DFT results

According to rev-vdW-DF2, the tungsten manganese telluride WMn₃Te₈ (No. 166) has a computed band gap of 0.00 eV. At the HSE06 level, LaScAg₂Cd₂P₄ (No. 156) shows a computed band gap of 1.08 eV. At the HISS level, Ir₃Zn₄ intermetallic (No. 166) shows a computed band gap of 0.00 eV. According to HSE06+D3, C38H52N2Se2 (P-1) has a computed band gap of 2.37 eV. According to HISS, HfZr₂S₂Te₃Se (No. 1) (ordered Cm structure with 31% unlike-atom pairs) (remark: doubtful) has a computed band gap of 0.49 eV. According to LDA, the gallium aluminum arsenide GaAl₅As₆ (No. 25) has a computed band gap of 1.30 eV. At the AM05 level, LaAgPb intermetallic (No. 186) shows a computed band gap of 0.00 eV. According to r2SCAN, Au₈Al intermetallic (No. 12) has a computed band gap of 0.00 eV. According to LDA, RbHg4Bi3 (P4/mmm) has a computed band gap of 0.00 eV. At the rVV10 level, Kr (No. 229) shows a computed band gap of 6.76 eV. Experimentally, Kr (Fm-3m) has a band gap of 11.6 eV (exciton series limit in absorption and reflection). According to HSE06, Bi₂AsS (No. 166) has a computed band gap of 0.00 eV. According to PBEsol+D3(BJ), AuCuIn₂Se₂Te₂ (No. 5) (in the AgCuIn₂Se₂Te₂ lattice) has a computed band gap of 0.00 eV.